Computed values

Sn2SiGe3 in P3m1, (11-20) surface, 8.4 Å film, hydrogen-capped by PBEsol → theoretical electronic band gap 0.92 eV
Ga3TeSe2, 2D sheet by LDA → theoretical electronic band gap 1.51 eV
intermetallic AuAg(11-20) surface in No. 166, 7.3 Å film by WC → theoretical electronic band gap 0.00 eV
Sn4HfGe3N8 in No. 6 by mBJ → theoretical electronic band gap 1.25 eV
InGa2AlP4 (indium gallium aluminum phosphide) in No. 6 by HSE06@PBE → theoretical electronic band gap 1.97 eV
diamond cubic Si(111) surface in No. 227, 12.5 Å film, hydrogen-capped by HSE06@PBE → theoretical electronic band gap 1.60 eV; vs lab value: bulk Si (diamond, Fd-3m): band gap 1.14 eV (298 K)
ZnPS3 in No. 12 by HSE06@PBE → theoretical electronic band gap 3.17 eV; vs lab value: band gap 3.4 eV
InAl2As3 (indium aluminum arsenide) in No. 156, (11-20) facet, 6.2 Å film by HSE06@PBE → theoretical electronic band gap 1.04 eV
Y2OTe2 in P-6m2, (11-20) surface, 4.0 Å film by HSE06@PBE → theoretical electronic band gap 1.68 eV
Cd3Zn2S3Te2 in No. 1 by PBEsol → theoretical electronic band gap 0.59 eV
BN in No. 42 by non-SCC DFTB+LJ (tight binding) → theoretical electronic band gap 3.72 eV; vs lab value: BN (h-BN, P63/mmc): band gap 5.97 eV (approximate)
HfZr2O6 (hafnium zirconium oxide) in No. 5 by WC → theoretical electronic band gap 4.76 eV